Calculated properties

2H delafossite AlCuO2, +1.5% biaxial strain in the (10-10) plane
functional: SevenNet-0 (machine-learned potential)
V/N: 10.4 Å3/atom
experiment: unstrained AlCuO2 (P63/mmc): volume 9.99 Å³/atom (diffraction)

Pd3IrY2 [R-3m, #166], at 4 GPa
functional: r²SCAN
V/N: 17.9 Å3/atom

InNbO4 [P2/c], +1% biaxial strain in the (001) plane
functional: GGA-PBEsol
V/N: 12.2 Å3/atom
experiment: unstrained InNbO4 (P2/c): volume 11.96 Å³/atom (diffraction)

PtBa4 [Pm-3m, #221]
functional: PET-MAD-S 1.6 (machine-learned potential)
V/N: 50.7 Å3/atom

CoCrMn14 [P4/mmm, #123], at 4 GPa
functional: r²SCAN
V/N: 10.3 Å3/atom

Pd5AuIn3 [P63/mcm], at 2.5 GPa
functional: HSE
V/N: 16.7 Å3/atom

Bi2Ba3O7 [I4/mmm, #139]
functional: GGA-PBEsol
V/N: 17.4 Å3/atom

Fe2Se3 [R-3, #148]
functional: GGA-PBEsol
V/N: 16.1 Å3/atom

NaSbF6 [Fm-3m]
functional: DFT-LDA
V/N: 17.3 Å3/atom
experiment: volume 17.13 Å³/atom (diffraction)

B2 VRu [Pm-3m]
functional: r²SCAN
V/N: 13.4 Å3/atom
experiment: volume 13.37 Å³/atom (diffraction)

V2BiRbO6 [I-42m, #121]
functional: PET-OMat-S (machine-learned potential)
V/N: 12.2 Å3/atom

CsBH2F2 [Imm2]
functional: DFT-LDA
V/N: 15.2 Å3/atom

Pd2PtMg [P4/mmm, #123]
functional: GGA-PBEsol
V/N: 14.9 Å3/atom

Ge4Si7C [P3m1, #156]
functional: GGA-PBEsol
V/N: 19.4 Å3/atom

IrCo4Al2 [R3m]
functional: MACE-MPA-0 (machine-learned potential)
V/N: 12.5 Å3/atom

Zn2SiO4 [I-42d, #122], at 2.5 GPa
functional: SevenNet-l3i5 (machine-learned potential)
V/N: 11.6 Å3/atom
experiment: Zn2SiO4 (R-3) at ambient pressure: volume 12.42 Å³/atom (diffraction)

Ga3Zn4CuY2 [P-4m2, #115], -1% biaxial strain in the (100) plane
functional: r2SCAN+SOC
V/N: 17.3 Å3/atom

U2RbKO6 [Fm-3m, #225], +1% uniaxial strain along [111]
functional: MACE-MPA-0 (machine-learned potential)
V/N: 16.5 Å3/atom

ZnCuCoSr [R3m, #160]
functional: HSE
V/N: 22.1 Å3/atom

GeHfO3 [P4mm, #99]
functional: LAK
V/N: 14.0 Å3/atom

Sn2NaAs2 [R-3m, #166], +1.5% uniaxial strain along [1-100]
functional: GGA-PBEsol
V/N: 25.6 Å3/atom
experiment: unstrained Sn2NaAs2 (R-3m): volume 25.55 Å³/atom (diffraction)

Ru2BC3 [Fmm2, #42]
functional: HSE12s
V/N: 8.6 Å3/atom

Cu2Ga2S3Te [C2]
functional: HSE
V/N: 20.9 Å3/atom

ordered W0.75Mo0.25O3 [Cm, #8]
functional: r²SCAN
V/N: 14.0 Å3/atom

V2AgTe4 [P3m1]
functional: rev-vdW-DF2
V/N: 24.0 Å3/atom

PdV5 [P4/mmm, #123]
functional: CHGNet 0.3.0 (machine-learned potential)
V/N: 13.8 Å3/atom

PtCo8 [I4/mmm, #139]
functional: MEAM (force field)
V/N: 11.7 Å3/atom

Zn4Si3GeO12 [P-1, #2], at 7.5 GPa
functional: r²SCAN
V/N: 8.3 Å3/atom

In4AuPd2 [C2/m, #12]
functional: vdW-DF3-opt2
V/N: 21.7 Å3/atom

FeCuC5N6O [I4mm]
functional: MACE-MPA-0 (machine-learned potential)
V/N: 19.9 Å3/atom

PtCo5Al6 [Cmmm], at 4 GPa
functional: PET-OMat-S (machine-learned potential)
V/N: 11.9 Å3/atom

LiO2 [P4_2/mnm, #136]
functional: r²SCAN
V/N: 9.5 Å3/atom
experiment: LiO2 (Fm-3m): volume 8.59 Å³/atom (diffraction)